Calculated properties

BaSrRu$_2$O$_6$ (space group P4/mmm, #123) by LDA (remark: doubtful) => maximum local spin moment 0.968 Bohr magnetons
CdCoF$_4$ (space group Cmmm, #65), cell parameters taken from MgCoF$_4$ by PBEsol+U => net spin moment 0.50 μ_B/atom
Ag3NO4 (space group P-43n) by MACE-MPA-0 (machine-learned potential) => average volume per atom 12.9 Å^3/atom
YSc2GaN4 (space group R3m), R3m order with 20% unlike pairs by PBE => average volume per atom 11.9 Å^3/atom
Li$_2$PbSrH$_6$ (space group P4/mmm, #123) by PET-OMat-S (machine-learned potential) => average volume per atom 10.9 Å^3/atom
hafnium titanate (space group Pc, #7), -1.5% strain applied along the [001] axis by rev-vdW-DF2 => calculated band-gap energy 3.21 eV [experimental value: HfTiO4 (orthorhombic, Pbcn): optical gap = 3.42 eV (film, annealed, indirect allowed transition, XPS Hf:Ti 0.38:0.62, optical absorption)]
H2ZnO2, sheet, +0.5% biaxial strain in its plane by HSE06 => calculated band-gap energy 3.91 eV
TaIrCo$_2$ (space group P4/mmm, #123) by PET-OMat-S (machine-learned potential) (remark: without LO-TO splitting) => highest Γ-point phonon frequency 235 cm^-1
MnCuZnAl (space group P4mm, #99) by PBE => a 2.756 Å, unit-cell edge length c 6.955 Å, D$_{calc}$ 6.629 g/cm3, average nearest-neighbor distance 2.601 Å, distance from aluminum to the closest atom in its first coordination shell 2.596 Å, first-shell Al bond distance (max.) 2.756 Å
hexagonal boron nitride by PBE0@PBE (remark: doubtful: the step to a band edge, which was taken from another method's bands, may not hold here) => calculated band-gap energy 5.53 eV [experimental value: band gap = 5.96 eV (hexagonal, quasi-direct)]
ScInN2 (space group C2/m), +2% biaxial strain in the (001) plane by PBEsol => elastic strain energy 11.46 meV/atom, mean in-plane stress σ$_∥$ (positive = tensile) 7.739 GPa
Ge$_4$S$_6$TeSe (space group Pm, #6) by PBE+D3(BJ) => D$_{calc}$ 4.572 g/cm3, average nearest-neighbor distance 2.449 Å, a 6.101 Å, b-axis lattice constant 3.429 Å, unit-cell edge length c 11.97 Å, interaxial angle β in the conventional cell 91.50 deg
InAl (space group R-3m, #166) by PBEsol => density of states within about 0.2 eV of the Fermi energy 0.448 states/eV per atom, average v$_F$ 13.49 10⁵ m/s
Na$_2$TaNbO$_6$ (space group Pmm2, #25) by PBE (remark: doubtful: it includes the strain energy of another functional's geometry) => enthalpy of formation -2.59 eV/atom
Li2CuMn3O8 (space group R-3m) by r²SCAN => calculated band-gap energy 0.00 eV
MgCuN (space group F-43m, #216) by LAK => enthalpy of formation -0.04 eV/atom
CoNi$_3$Ge$_2$Si$_2$ (space group Pm, #6), cell parameters taken from PdNi$_3$Ge$_2$Si$_2$ by PBE => density of states within about 0.2 eV of the Fermi energy 0.320 states/eV per atom
cadmium orthotellurate (space group P2$_1$/c, #14), (010)-plane biaxial strain: +1.5% by PBEsol => elastic strain energy 2.995 meV/atom, mean in-plane stress σ$_∥$ (positive = tensile) 2.673 GPa
HfSn$_3$S$_8$ (space group R-3m, #166) by PBE => enthalpy of formation -0.63 eV/atom
CuAu-I-type Ga$_2$AsSb by PBEsol => D$_{calc}$ 5.451 g/cm3, average nearest-neighbor distance 2.524 Å, a 4.169 Å, unit-cell edge length c 5.892 Å, average Ga-site bond length (4 nearest neighbors) 2.554 Å
Cd$_2$SeTe (space group R3m, #160), (0001)-plane biaxial strain: +2% by revPBE+D3(BJ) (remark: without LO-TO splitting) => highest Γ-point phonon frequency 178 cm^-1
CaMoO$_3$ (space group Cmcm, #63), (001)-plane biaxial strain: -3% by PET-OMat-S (machine-learned potential) (remark: doubtful: it relaxed to a cell whose proportions differ from the given one's by over 8%) => average volume per atom 11.7 Å^3/atom [experimental value: unstrained CaMoO3 (Pnma): volume = 11.84 Å³/atom (diffraction)]
La$_2$NiLiSb$_4$ (space group P-4m2, #115), (100)-plane biaxial strain: +2% by MACE-MPA-0 (machine-learned potential) => average volume per atom 26.1 Å^3/atom
MgZnHgTe3 (space group Imm2), -2% biaxial strain in the (001) plane by r²SCAN => first-shell Hg bond distance (max.) 2.827 Å, lattice strain perpendicular to the (001) planes 2.486 %